Calculated properties

orthorhombic Hf2TiNbN4 (Cmmm) (+0.5% biaxial strain in the (001) plane) was studied in DFT-PBEsol, where its unit-cell edge length a equals 6.281 angstrom, its cell length b equals 8.846 angstrom, its cell parameter along the c axis equals 3.090 angstrom, its calculated density equals 10.71 g/cm^3, its average nearest-neighbor distance equals 2.183 angstrom and its smallest first-neighbour distance of nitrogen equals 2.160 angstrom.

monoclinic BaS2 (C2/c) (+1% biaxial strain in the (001) plane) was studied in PET-OMAD-S+D3(BJ) (machine-learned potential), where its cell volume per atom equals 27 Å³ per atom. In experiments on unstrained BaS2 (C2/c), the volume is 29.04 Å³/atom (diffraction).

Within WC, wurtzite GaN (P63mc) (-1.2% biaxial strain in the (11-20) plane) (remark: doubtful: it includes the strain energy of another functional's geometry) is found to have a total energy per atom referenced to zero strain of -3.368 meV/atom.

tetragonal ordered Ge0.5Si0.5O2 (I-4) (-2.4% biaxial strain in the (110) plane) was studied in PET-OMat-S (machine-learned potential), where its total energy per atom referenced to zero strain equals 4.338 meV/atom and its mean biaxial stress (tension positive) equals -1.796 GPa.